Simulation summary

| Crystal | Symmetry | Case | Functional | Remark | Result | lab value |
|---|---|---|---|---|---|---|
| NaCrSe2 | P-3m1 | under 1.5 GPa pressure | HSE | - | computed bandgap 1.46 eV | - |
| V2Rh2GaAl | P-6m2 | - | r²SCAN | - | average DOS within approximately ±0.2 eV of the Fermi level 0.515 states/eV per atom | - |
| MnAu4Mg3 | I4/mmm | (001) in-plane biaxial strain of +2.25%, no out-of-plane cell relaxation | GGA-PBEsol | - | computed bandgap 0.00 eV | - |
| Ru2NiAl2 | I4mm | +2.4% uniaxial deformation along [001], cell otherwise fixed | PET-OMat-S (machine-learned potential) | - | elastic strain energy 5.646 meV/atom; uniaxial stress (tension positive) 5.658 GPa | - |
| Pb2HgO2Cl2 | C2/m | (010) in-plane biaxial strain of +2.4%, no out-of-plane cell relaxation | HSE | - | lowest photon energy hν with α ≥ 10 μm⁻¹ 4.079 eV; reflectance (589 nm) 14.54 %; index of refraction at 589 nm 2.232; absorption index k at 589 nm 0.000; index of refraction at 193 nm 2.199; absorption index k at 193 nm 1.293 | - |
| BaSc2Te4O12 | P-1 | -2.4% uniaxial deformation along [100] | GGA-PBEsol | - | average volume per atom 16.5 A^3/atom | - |
| C16H10ZnN4O2 | P-1 | +1.2% uniaxial deformation along [100] | r²SCAN+D3(BJ) | doubtful: the cell isn't fully relaxed | harmonic mean of the directional hole effective masses 2.549 m_e; elastic strain energy 0.102 meV/atom; uniaxial stress (tension positive) 0.072 GPa | - |
| Co3PO7 | R3m | - | GGA-PBEsol | not the ground state | net spin moment 0.16 μ_B/atom | - |
| Ti5CrN6 | C2/m | - | vdW-DF2 | not the ground state; doubtful: it includes the strain energy of another functional's geometry | E_form -1.41 eV per atom | - |
| Mg6Te5Se | C2/m | -1.2% uniaxial deformation along [010] | HSE | - | d_max from Mg to its first coordination shell 3.049 angstrom; average transverse strain 0.277 % | - |
| cubic double perovskite Sr2NiWO6 | - | - | r²SCAN | - | theoretical density 6.936 g/cm3; average nearest-neighbour interatomic distance 2.105 angstrom; unit cell dimension a 7.894 angstrom; mean distance d_avg of the 6 nearest atoms from the Ni site 2.028 angstrom | Sr2NiWO6 (tetragonal double perovskite, I4/m): density = 6.97 g/cm³ (powder, nanostructure, 292 K, X-ray density, nanocrystalline, 49 nm crystallites, XRD Rietveld refinement) |
| C24H16S2 | P21/c | - | HSE06+D3 | - | unit cell dimension a 6.108 angstrom; b 7.530 angstrom; lattice parameter c 18.58 angstrom; theoretical density 1.468 g/cm3; average nearest-neighbour interatomic distance 1.201 angstrom; conventional unit cell angle β 102.7 ° | a = 6.148, b = 7.535 Å (single crystal, 293 K, single-crystal X-ray diffraction, on the paper's own axes) |
| Hf3Ta2WN6 | P3m1 | -3% uniaxial deformation along [11-20] | r²SCAN | - | average volume per atom 10.8 A^3/atom | - |
| AgZn2GaO4 | Aem2 | - | r²SCAN | - | electron effective mass m* 0.20 m_e | - |
| GaVO4 | Cmcm | -1.5% uniaxial deformation along [100] | HSE | - | computed direct band gap 4.973 eV; elastic strain energy 1.823 meV/atom; uniaxial stress (tension positive) -3.266 GPa | - |
| WAs4 | C2/c | - | rMS-RPBEl | - | average DOS within approximately ±0.2 eV of the Fermi level 0.245 states/eV per atom | - |